First-principles data

Lu2Ge2O5 (P-3m1) (at a pressure of 4 GPa) was studied in DFT-r2SCAN, where its electron band mass equals 0.39 m₀.

hafnium diselenide (Fm-3m) was studied in DFT-PBEsol, where its DOS near EF (about ±0.2 eV) equals 0.286 states/eV per atom and its mean Fermi velocity ⟨vF⟩ equals 5.534 10⁵ m/s.

Pb4HfO6 (R-3c) was studied in SCAN, where its calculated Eg^dir equals 1.910 eV.

Within r²SCAN+SOC, Ta4C3Si (P63/mmc) is found to have a DOS near EF (about ±0.4 eV) of 0.344 states/eV per atom.

Within DFT-r2SCAN, strontium hydride (Fm-3m) is found to have a calculated VBM–CBM gap of 1.21 eV.

Cs2Cd3As2Se (P6/mmm) was studied in DFT-PBE, where its ΔEf equals 0.03 eV/atom.

Within DFT-PBEsol, ZnPtF6 (R-3m) is found to have a ΔEf of -1.61 eV/atom.

B2CS (P3m1) was studied in DFT-PBEsol, where its calculated VBM–CBM gap equals 1.23 eV.

GeSiO4 (C2) (ε_biax = +0.8% in the (001) plane) was studied in DFT-PBE, where its mean atomic volume equals 16.1 Å3/atom.

LaB2C2 (P4/mbm) (ε_biax = +2% in the (001) plane) was studied in PET-OMat-S (machine-learned potential), where its elastic strain energy equals 15.20 meV/atom and its mean in-plane stress σ∥ (positive = tensile) equals 10.10 GPa.

lanthanum scandate (P3m1) was studied in DFT-r2SCAN, where its hole eff. mass (directional harmonic avg.) equals 1.960 m₀, its second-order elastic constant C11 equals 190.9 GPa, its second-order elastic constant C12 equals 155.4 GPa, its second-order elastic constant C13 equals 78.21 GPa and its second-order elastic constant C33 equals 136.9 GPa.

Within DFT-r2SCAN, CrMnTe2 (P-3m1) (remark: doubtful: it relaxed to a cell whose proportions differ from the given one's by over 8%) is found to have a magnetic moment of 2.23 μ_B/atom.

tin (P63/mmc) was studied in DFT-r2SCAN, where its mean atomic volume equals 35.3 Å3/atom. In experiments on Sn (I41/amd), the volume is 27.05 Å³/atom (diffraction).

Ge3Si3N8 (P-6) (ε_biax = -0.75% in the (0001) plane) was studied in DFT-PBE, where its elastic strain energy equals 1.959 meV/atom and its mean in-plane stress σ∥ (positive = tensile) equals -3.451 GPa.

Within rSCAN, cubic calcium hafnate is found to have a calculated VBM–CBM gap of 4.23 eV.

In2Al2AsSb3 (Pmm2) was studied in DFT-HSE06, where its calculated VBM–CBM gap equals 0.98 eV.

Within PBE+D3(BJ), ReSSe (P-1) (ε_biax = +1% in the (001) plane) is found to have a length of lattice vector a of 6.527 Å, a lattice constant b of 6.630 Å, a unit-cell parameter c of 6.894 Å, a density ρ of 8.577 g/cm³, a mean nearest-neighbour distance of 2.418 Å and a minimum first-shell coordination distance d_min of Se of 2.472 Å.

CdMnS2 (Cm) was studied in DFT-PBE (remark: doubtful: it includes the strain energy of another functional's geometry), where its ΔEf equals -0.60 eV/atom.

An atomically thin sheet of copper tungsten sulfide (isotropic in-plane strain of +1%) was studied in DFT-r2SCAN, where its elastic strain energy equals 1.421 meV/atom and its mean in-plane 2D stress (positive = tensile) equals 0.577 N/m.

PbGe4S5 (I4/mmm) (in the PbSn4S5 lattice) was studied in DFT-PBEsol, where its mean nearest-neighbour distance equals 2.505 Å and its mean bond length between the Ge site and its 6 nearest neighbours equals 2.872 Å.

Within r²SCAN+D3(BJ), W2S3Se (P-6m2) (ordered, space group P-6m2, 15% unlike pairs) is found to have a ΔEf of -0.88 eV/atom.

Within DFT-PBEsol, Li2BiNbO6 (R-3) is found to have a calculated Eg^dir of 1.947 eV.

Within r²SCAN+rVV10, AgO2 (Cmcm) is found to have a mean atomic volume of 11.5 Å3/atom.

SnSi2S6 (C2) was studied in DFT-PBE, where its lowest optical phonon frequency at Γ (imaginary shown as negative) equals 20.75 cm-1.